First-principles data

BaAuIn₃ (space group #107); HSE06; mean atomic volume 28.0 Å³ per atom
K₄Na₂AsSb (space group #187); r²SCAN; frequency of the lowest Γ-point optical mode (negative values denote imaginary frequencies) 47.21 1/cm
Ge₅Si₃ (space group #160); GFN1-xTB (tight binding); mean atomic volume 23.5 Å³ per atom
Pt₂P₃N (space group #4); HSE06; mean atomic volume 13.9 Å³ per atom
Cs₃In₂I₅ (space group #12); PBEsol; calculated minimum vertical band gap 2.455 eV
MgCd₃STe₃ (space group #38); PBEsol+SOC; calculated minimum vertical band gap 0.288 eV
orthorhombic mercury oxide, applied [100]–[001] shear of +2.25%; vdW-DF-cx (remark: doubtful: it relaxed to a cell whose proportions differ from the given one's by over 8%); calculated minimum vertical band gap 0.839 eV
trigonal barium silicide, -2.4% [11-20] uniaxial strain; HSE06; calculated band gap 0.00 eV [measured: unstrained BaSi2 (Pnma): band gap 1.24 eV (diffuse reflectance)]
NaGaAs (space group #12), applied [001]–[010] shear of +1.12%; r²SCAN (remark: without LO-TO splitting); highest-frequency Γ mode without LO–TO splitting 263 1/cm
TiRhGa (space group P63/mmc); r²SCAN; mean atomic volume 14.5 Å³ per atom
NaTlS₂ (space group #187); ωB97X; mean atomic volume 28.2 Å³ per atom
RhPt₃ (space group #123); r²SCAN (remark: without LO-TO splitting); highest-frequency Γ mode without LO–TO splitting 205 1/cm
PbCaS2 (space group R-3m); PBEsol; εs 26.6
Rb2CdI3Cl (space group Immm); r2SCAN+D3(BJ); mean atomic volume 40.2 Å³ per atom
Pd₃Si₂ (space group #166), biaxially strained by -1.2% in the (0001) plane; MACE-MPA-0 (machine-learned potential); total energy per atom referenced to zero strain 1.718 meV/atom; direction-averaged in-plane stress σip (positive for tension) -1.555 GPa
LaIn2BiTeS3 (space group Pm); HSE06; calculated band gap 0.90 eV
LiPbNO (space group R3m); PET-OMat-S (machine-learned potential); c44 22.23 GPa; ν_VRH 0.279; aggregate compressional wave velocity VP 4.021 km/s; polycrystalline shear wave velocity 2.226 km/s; Debye temperature from elastic wave velocities 298.7 K
Pb₂Sn₂Se₂STe (space group #8), biaxially strained by +2% in the (001) plane; HSE06 (remark: doubtful: the cells may differ in a second way, such as a distortion that only some of them made, so their differences needn't come from the stated change); frequency of the lowest Γ-point optical mode (negative values denote imaginary frequencies) -48.66 1/cm
MnAu3S4 (space group I-42m); PBEsol; N(E) within ~0.4 eV of EF 0.517 states/eV per atom; spin polarization near the Fermi level 40.11 %; highest Γ-point phonon frequency of the simulation cell 383.0 1/cm; highest spin magnetic moment among all atomic sites 2.135 Bohr magnetons
HgZn₅Se₆ (space group #21); r2SCANh; calculated band gap 1.86 eV
LaNiCuGa (space group #160), +3% [1-100] uniaxial strain; HSE06; N(E) within ~0.2 eV of EF 0.605 states/eV per atom; mean Fermi velocity ⟨vF⟩ 4.515 10⁵ m/s; total energy per atom referenced to zero strain 4.053 meV/atom; tension-positive uniaxial stress 2.435 GPa
ZrNiSi (space group P63mc); HSE06; N(E) within ~0.2 eV of EF 0.194 states/eV per atom; GH 103.0 GPa; aggregate Young's modulus Y (VRH) 256.2 GPa; c11 302.8 GPa; c12 107.3 GPa; c13 106.4 GPa
CaGeP2 (space group I-42d); r2SCAN+SOC; calculated band gap 1.10 eV
YTlSe₂ (space group #194), (0001)-plane biaxial strain: +2%, cell clamped out of plane; GLLB-SC; calculated band gap 2.56 eV
Sr2TiNbO6 (space group I4/m); MS1; N(E) within ~0.2 eV of EF 0.221 states/eV per atom
Ga₆N₅As (space group #157); PBEsol; bulk elastic modulus 155 GPa
Rb₂KCu₃Cl₆ (space group #12); HSE06+BSE; Eb^exc of the direct-exciton ground state 2.607 eV
TaPt₆Al (space group #123); r2SCAN+SOC; N(E) within ~0.2 eV of EF 0.186 states/eV per atom
BaSrSn₂Se₆ (space group #38); MACE-MPA-0 (machine-learned potential); GH 12.71 GPa; aggregate Young's modulus Y (VRH) 34.88 GPa; ν_VRH 0.372; aggregate compressional wave velocity VP 3.333 km/s; polycrystalline shear wave velocity 1.503 km/s; Debye temperature from elastic wave velocities 166.9 K
zinc monoxide (ZnO) (space group #160); SCAN; calculated band gap 1.11 eV [measured: ZnO (wurtzite, P63mc): band gap 3.2 eV]
GaAsS4 (space group I-4), at 4.5 GPa; r²SCAN; mean atomic volume 20.9 Å³ per atom
HfTaV (space group Imma); r2SCAN+SOC; N(E) within ~0.2 eV of EF 1.977 states/eV per atom